Task: estimate the GLLB-SC result for tetragonal NbNO [I4_1md] (at 4 GPa).
Answer: calculated lowest direct band-gap energy E_dir 2.999 eV
In the lab, NbNO (P21/c) shows a band gap of 2.1 eV (film).

Task: estimate the r2SCAN result for rhombohedral H2ZrTeO6 [R-3] (at 16 GPa).
Answer: calculated lowest direct band-gap energy E_dir 4.308 eV